ordered Sn$_{0.375}$Si$_{0.125}$Ge$_{0.5}$ (Cm), at a pressure of 2 GPa
functional: PET-OMAD-S (machine-learned potential)
remark: without LO-TO splitting
highest optical phonon frequency at Γ: 341 1/cm

BiCuBaSe$_{3}$ (P2$_{1}$/m)
functional: vdW-DF3-opt1
theoretical electronic band gap: 0.62 eV

Fr3CsPt2H4 (Amm2), +1.5% biaxial strain in the (100) plane
functional: HISS
theoretical electronic band gap: 2.23 eV

Ni$_{2}$Si$_{3}$ (P6$_{3}$/mmc)
functional: PET-OMat-S (machine-learned potential)
c$_{44}$: 80.29 GPa
polycrystalline Poisson's ratio ν (Hill average): 0.332
polycrystalline longitudinal sound velocity: 6.699 km s⁻¹
transverse sound velocity v$_{t}$ of the polycrystalline aggregate: 3.363 km s⁻¹
θ$_{D}$^el: 476.3 K

AgBa$_{2}$As (R$\bar{3}$m)
functional: LDA
theoretical lowest direct bandgap: 0.607 eV

Nb (niobium metal)
functional: OFR2
atomic volume: 17.7 Å³ per atom
expt.: volume = 18.56 Å³/atom (diffraction)

YAsV2O8 (I-4m2)
functional: PET-OMat-S (machine-learned potential)
lowest zone-center optical phonon frequency (negative if imaginary): -218.9 1/cm

In$_{4}$NSbPAs (Cm)
functional: LDA
alloy formation enthalpy from the Cm parent compounds In$_{4}$NP$_{2}$As and In$_{4}$NSb$_{2}$As: -7.166 meV/atom

Au$_{3}$PtSr$_{2}$ (R$\bar{3}$m)
functional: BLYP
average DOS within approximately ±0.2 eV of the Fermi level: 0.510 states/eV per atom

SnCu (R-3m)
functional: TPSS
formation energy: 0.12 eV/atom

GaIn$_{3}$P$_{3}$Sb (R3m)
functional: MACE-MPA-0 (machine-learned potential)
G$_{Hill}$: 26.75 GPa
VRH Young's modulus: 70.19 GPa
c$_{11}$: 103.9 GPa
c$_{12}$: 44.55 GPa
c$_{13}$: 37.92 GPa
c$_{33}$: 111.4 GPa

AlB2 (P6/mmm), +0.5% uniaxial strain along [0001]
functional: OFR2
atomic volume: 8.6 Å³ per atom

Al3BN4 (P-43m), at 3 GPa
functional: r2SCAN+D4
ε(0): 9.4

BiSbGeO$_{5}$ (Cm), under uniaxial strain of +1.6% in the [001] direction
functional: r2SCAN+SOC
atomic volume: 14.8 Å³ per atom

Ni$_{3}$W (Pm$\bar{3}$n)
functional: HSE06
average DOS within approximately ±0.2 eV of the Fermi level: 0.245 states/eV per atom
G$_{Hill}$: 77.59 GPa
VRH Young's modulus: 212.5 GPa
c$_{11}$: 515.5 GPa
c$_{12}$: 148.5 GPa
c$_{44}$: 39.77 GPa

Mo$_{2}$ZrN (P4/nmm)
functional: PBEsol
remark: without LO-TO splitting
highest optical phonon frequency at Γ: 558 1/cm